DFT results

When ordered YSe<sub>0.5</sub>S<sub>0.5</sub> (R3m) is calculated with r²SCAN, the average volume per atom is 23 Å^3/atom.
We ran SG4 on La2Pt2Cd (C2/m) and found that its average volume per atom is 23 Å^3/atom.
When LaYPt<sub>2</sub> intermetallic (Amm2) is calculated with GAM, the average volume per atom is 25 Å^3/atom.
When Nb4AsP3 (C2) (+1.5% biaxial strain in the (001) plane) is calculated with PET-OMat-S (machine-learned potential), the average volume per atom is 17 Å^3/atom.
We ran N12 on ScGa<sub>2</sub>AlN<sub>4</sub> (scandium gallium aluminum nitride) (Pmm2) (+3% uniaxial deformation along [100]) and found that its average volume per atom is 12 Å^3/atom.
When LaZnGa intermetallic (Imm2) is calculated with N12, the average volume per atom is 22 Å^3/atom.
We ran PBEsol on ordered Hf<sub>0.5</sub>Zr<sub>0.5</sub>O<sub>2</sub> (P-4m2) ((1,1) superlattice) and found that its average volume per atom is 11 Å^3/atom.
When L10 PtV (ε<sub>biax</sub> = +3% in the (100) plane) is calculated with SCAN, the average volume per atom is 14 Å^3/atom. Experimentally, unstrained PtV (P4/mmm) has a volume of 14.08 Å³/atom (diffraction).
When lonsdaleite Ge (-1% uniaxial deformation along [1-100]) is calculated with optB88-vdW, the average volume per atom is 24 Å^3/atom. As measured, unstrained Ge (Fd-3m) has a volume of 22.63 Å³/atom (diffraction).
We ran PBEsol on MgAgCl<sub>3</sub> (magnesium silver chloride) (R-3) (ε<sub>biax</sub> = +3% in the (0001) plane) and found that its average volume per atom is 22 Å^3/atom.
We ran rVV10 on yellow HgI<sub>2</sub> (Cmc2<sub>1</sub>) (at 2 GPa) and found that its average volume per atom is 35 Å^3/atom. Experimentally, HgI2 (Cmc21) at ambient pressure has a volume of 40.75 Å³/atom (diffraction).
We ran PBEsol on ZnCu<sub>6</sub>Si (zinc copper silicide) (P-6m2) and found that its average volume per atom is 12 Å^3/atom.
We ran MACE-MPA-0+D3(BJ) (machine-learned potential) on Mg<sub>2</sub>Si<sub>2</sub>P<sub>2</sub>SbAs (P1) and found that its average volume per atom is 23 Å^3/atom.
We ran mBEEF on IrAgZn<sub>4</sub>Si<sub>2</sub> (iridium silver zinc silicide) (P-6m2) and found that its average volume per atom is 15 Å^3/atom.
We ran PBEsol on La2Fe3MoC4 (C222) and found that its average volume per atom is 13 Å^3/atom.
When MgTiCu2 (Fm-3m) is calculated with revTPSS, the average volume per atom is 14 Å^3/atom.